First-principles data

According to PBEsol, NbTi$_2$ in Fd$\bar{3}$m, no. 227 has a volume of 17 Å^3/atom.
At the BLYP level, ZrNb4 in R-3m shows a volume of 20 Å^3/atom.
At the LDA+SOC level, β-mercuric sulfide in F$\bar{4}$3m, no. 216 shows a volume of 24 Å^3/atom. In the lab, it shows a volume of 25.05 Å³/atom (diffraction).
At the HSE03 level, IrMo$_2$Si$_3$ in P4/mmm, no. 123 ((110) biaxial strain, ε = +1%) shows a volume of 14 Å^3/atom.
At the r2SCAN level, AsIn$_5$NP$_3$ in Imm2, no. 44 shows a volume of 24 Å^3/atom.
According to rVV10, Au$_3$F$_2$S in Immm, no. 71 (+0.8% axial strain in the [100] direction) has a volume of 18 Å^3/atom.
At the PET-OMAD-S (machine-learned potential) level, CGe$_2$ in I$\bar{4}$m2, no. 119 shows a volume of 15 Å^3/atom.
At the PET-OMat-S (machine-learned potential) level, Mg$_3$N$_3$Nb in Cmcm, no. 63 shows a volume of 13 Å^3/atom.
At the HSE06 level, Ag$_2$GeO$_6$Te in R3, no. 146 shows a volume of 13 Å^3/atom.
At the PBEsol level, Ag$_3$InMg$_4$ in P4/mmm, no. 123 shows a volume of 19 Å^3/atom.
According to PBEsol, Ni2CuIn in I4/mmm has a volume of 13 Å^3/atom.
At the PET-OMAD-S (machine-learned potential) level, scheelite-type CaMoO4 in I41/a (+3% uniaxial strain along [110]) shows a volume of 13 Å^3/atom. Experiment gives unstrained CaMoO4 (I41/a) a volume of 12.98 Å³/atom (diffraction).